formula & symmetry & case & lab value & method & volume [Å³/atom] \\
\hline
Ba2SnCl6 & P31m & - & - & r2SCAN+rVV10 & 27.5 \\
HfIrPt₂ & Cmcm & - & - & DFT (r2SCAN) & 15.8 \\
orthorhombic Ca₅Sb₃ & - & without spin polarization & Ca5Sb3 (P63/mcm): volume 31.02 Å³/atom (diffraction) & r2SCAN+rVV10 & 30.9 \\
CoNiSi & P-62m & - & - & DFT (PBE) & 11.3 \\
ThV₂O₆ & C2/m & - & - & DFT (r2SCAN) & 12.6 \\
Sr₃CrRh₂O₉ & P4/mmm & - & - & DFT (r2SCAN) & 11.8 \\
NaCu₃Mg₄O₁₂ & Im3̄ & - & - & DFT (r2SCAN) & 10.6 \\
ErPdPb & P6̄2m & - & - & DFT (PBE) & 22.7 \\
Ca₅Mn₂O₇ & R3̄m & - & - & r2SCAN+U & 12.9 \\
MnAsO₂F & Pmn2₁ & - & - & r2SCAN+U & 14.6 \\
K₂CuSb & Cmcm & - & - & DFT (PBE) & 33.4 \\
Li₂AgLuCl₆ & P3̄1c & - & - & DFT (r2SCAN) & 22.5 \\
LiCo₃Ge₂O₈ & C2/m & - & - & r2SCAN+U & 10.0 \\
Rh₂Si & Pnma & - & - & DFT (r2SCAN) & 13.1 \\
Eu₃AuO₆ & P1̄ & - & volume 14.30 Å³/atom (diffraction) & DFT (r2SCAN) & 14.3 \\
NiBO₃ & R3̄ & - & - & r2SCAN+U & 8.3 \\
NaOH & I4/m & - & NaOH (P21/m): volume 10.98 Å³/atom (diffraction) & DFT (PBE) & 11.6 \\
Rb₂Tl₅Br₇ & Immm & - & - & r2SCAN+rVV10 & 39.7 \\
GdCr2GeAs & I4mm & - & - & DFT (r2SCAN) & 18.1 \\
RbScSiO₄ & R3̄ & - & - & DFT (r2SCAN) & 15.8 \\
CsRbAu₂ & P4/mmm & - & - & r2SCAN+rVV10 & 34.6 \\
KCr₃Se₃ & P6₃/m & - & - & DFT (PBE) & 21.4 \\
Li₂NiAl₂O₅ & Cm & - & - & DFT (r2SCAN) & 8.1 \\
Y3MgH4 & P4/mmm & - & - & DFT (r2SCAN) & 15.8 \\
KMnFeS₃ & C222₁ & - & - & DFT (r2SCAN) & 23.9 \\
TaNiTe & P21/m & - & - & r2SCAN+rVV10 & 19.7 \\
NpH₃ & P6₃/mmc & - & - & DFT (r2SCAN) & 10.3 \\
BaLa₂TiS₅ & I4/mcm & - & - & DFT (PBE) & 24.3 \\
HfTi2O6 & P-31m & - & - & r2SCANh & 10.9 \\
YInF₆ & Amm2 & - & - & DFT (r2SCAN) & 11.4 \\
Ca2Mg4As3P & P3m1 & - & - & r2SCAN+rVV10 & 22.6 \\
TlCuF₆ & R3̄ & - & - & DFT (r2SCAN) & 12.9 \\